Calculations on C6H2F4O2 (P21/c) (+2% biaxial strain in the (010) plane) with r2SCAN+D3(BJ) yield a cell volume per atom of 10.5 A^3/atom.
With DFT-PBEsol, we obtain for rhombohedral V₃Cr₄ (R3̄) (+1% [0001] uniaxial strain, lateral dimensions fixed) an electronic density of states near the Fermi level (within about 0.4 eV) of 0.872 states/eV per atom, a total energy per atom referenced to zero strain of 1.058 meV/atom and a longitudinal stress in uniaxial tension (+) or compression (−) of 3.089 GPa.
With PET-MAD-S 1.6 (machine-learned potential), we obtain for rhombohedral Y₃GaAl₃P₇ (R3m) a formation enthalpy of -0.83 eV/atom.
Calculations on Sn2Te3 (R-3m) with r2SCAN+rVV10 yield a cell volume per atom of 31.9 A^3/atom.
With DFT-r2SCAN, we obtain for monoclinic InAl₂P₃ (C2/m) (remark: doubtful) a me* of 0.24 m0.
Calculations on triclinic C₄H₅BrClN₃ (P1̄) ((001) biaxial strain, ε = +3%) with r2SCAN+rVV10 yield a cell volume per atom of 12.0 A^3/atom. As measured, unstrained C4H5BrClN3 (P-1) has a volume of 11.97 Å³/atom (158 K, diffraction).
Calculations on monoclinic selenium (Se) (C2/c) ((001) biaxial strain, ε = +0.5%) with r2SCAN+D3(BJ) yield a distance from Se to its farthest first-shell neighbor of 2.367 Å and a strain perpendicular to the (001) plane of -0.402 %.
Calculations on triclinic FeRh₂S₄ (P1̄) (under uniaxial strain of +1% in the [001] direction) with DFT-r2SCAN yield a magnetic moment per atom of 0.00 μ_B/atom.